With r2SCAN, we obtain for PdNi5 in P-62m a bulk modulus of 201 GPa.

Calculations on C10H8N2 in P21/c (at 1.5 GPa) with r2SCAN+D3(BJ) yield a volume of 9 Å³/atom. Experimentally, C10H8N2 (P21/c) at ambient pressure has a volume of 10.67 Å³/atom (100 K, diffraction).

Calculations on HgBe2SeTe2 in C222 with r2SCAN-L yield a density of states within about 0.2 eV of the Fermi level of 0.018 states/eV per atom.

Calculations on Pb2STe in Fddd (I-4m2 ordering) with r2SCAN yield an energy relative to the I41/amd order of 0.000 meV/atom.

Calculations on GaTl2Cs3O6 in C2/m ((010) plane strained biaxially by +1.5%) with r2SCAN yield an electron effective mass of 0.31 m_e.

Calculations on Zn2MgCa3N2As2 in Pm (lattice fixed to that of Ca3CdZn2N2As2) with PBEsol yield a median energy of the optical transitions of 3.530 eV.

With r2SCAN, we obtain for Hg4CoY5 in P4/mmm a volume of 24 Å³/atom.

With r2SCAN, we obtain for CdAuKSe2 in P2/c a lattice constant a of 7.223 Å, a lattice constant b of 5.598 Å, a lattice constant c of 7.392 Å, a density of 5.825 g/cm³, a mean distance to the nearest neighbour of 2.666 Å and a β of the conventional cell of 105.0 °.